DFT results

We ran BLYP on tetragonal Sc$_2$Sb in P4/nmm and found that its mean density of states in a window of roughly ±0.4 eV centred on E$_F$ is 0.892 states/eV per atom.
We ran PET-MAD-S 1.6 (machine-learned potential) on hexagonal Al$_5$C$_3$N in P6$_3$mc ((10$\bar{1}$0) plane strained biaxially by -1.5%) and found that its volume per atom is 11.1 Å³ per atom. In experiments on unstrained Al5C3N (P63mc), the volume is 11.22 Å³/atom (diffraction).
When Ga3AlP2Sb2 in R3m is calculated with PET-OMAD-S (machine-learned potential), the lowest zone-centre optic mode frequency (negative when imaginary) is 37.86 cm^-1.
We ran r²SCAN on monoclinic strontium molybdate(VI) in C2/c (at the lattice parameters of HgMoO$_4$) and found that its nearest-neighbor distance averaged over all atoms is 1.871 Å and its average of the 2 shortest interatomic distances from the Sr site is 2.346 Å.
We ran rVV10 on Sc2SSe2 in R-3m and found that its m$_e$* is 0.57 m_e.
When K2CaCd2Te4 in C2/m is calculated with MACE-MPA-0 (machine-learned potential), the bulk elastic modulus is 17 GPa.
We ran HSE06+BSE on BaSrS2O8 in R-3 (at 10 GPa) and found that its binding energy of the lowest zero-momentum exciton is 1.045 eV, its energy of the first bright exciton is 7.560 eV and its RI at 589 nm (incl. excitons) is 1.758.
When rhombohedral Ga$_2$Al$_3$PBi$_4$ in R3m is calculated with PET-OMat-S (machine-learned potential), the lowest zone-centre optic mode frequency (negative when imaginary) is 25.87 cm^-1.